DFT-r2SCAN run on AgZn3InTe5 (space group P1) finished: calculated lowest direct bandgap = 1.177 eV
optB88-vdW run on Hf2SnS2Se4 (space group P3m1), under biaxial strain of -3% in the (0001) plane finished: strain energy = 21.78 meV/atom, average in-plane normal stress (+ tensile, − compressive) = -4.901 GPa
DFT-HSE06 run on chalcostibite CuSbS2 finished: maximum first-shell Cu–neighbour separation r_max = 2.337 Å
LDA (VWN) run on YZr2N3 (space group I4/mmm) finished: DOS within ~0.2 eV of EF = 0.273 states/eV per atom
DFT-r2SCAN run on Lu2InSn3O6 (space group C2/m), -2% biaxial strain in the (010) plane (remark: without LO-TO splitting) finished: ω_max(Γ) = 588 cm⁻¹
DFT-PBEsol run on Cs2Sb2OTe3 (space group P1) (remark: doubtful: differences from other cells or methods may come from unequal k-meshes, smearings or other settings) finished: mean clamped-ion dielectric constant = 7.950
DFT-PBEsol run on LaZr2CoIr (space group Cmcm) finished: DOS within ~0.2 eV of EF = 0.720 states/eV per atom, shear modulus (VRH average) = 33.78 GPa, E_VRH = 92.71 GPa, Poisson's ratio (Voigt–Reuss–Hill average) = 0.372, polycrystalline P-wave velocity = 4.263 km s⁻¹, vt (polycrystal) = 1.923 km s⁻¹
DFT-PBEsol run on Sr2CaMgZn2N4 (space group Amm2) (remark: doubtful: the cell and its end members may not have kept one structure) finished: excess enthalpy over a mechanical mixture of I4mm SrCaZnN2 and I4mm SrMgZnN2 = 4.578 meV/atom
rev-vdW-DF2 run on Na2SnBr4 (space group Cmmm) (remark: doubtful) finished: hole effective mass (harmonic mean over directions) = 1.340 m_0
DFT-HSE06 run on VNi (space group P2_1/m), uniaxial strain ∥ [010]: +1.6% finished: atomic volume = 12 Å³/atom
DFT-PBEsol run on scheelite-type CaMoO4 (space group I4_1/a), under biaxial strain of -1% in the (001) plane finished: low-frequency dielectric constant = 12 [experimental value: unstrained CaMoO4 (scheelite, tetragonal, I41/a): static permittivity 10.79 (ceramic, microwave dielectric measurement)]
PBEsol0 run on CuAgBi2O4 (space group C2/m) finished: calculated VBM–CBM gap = 2.9 eV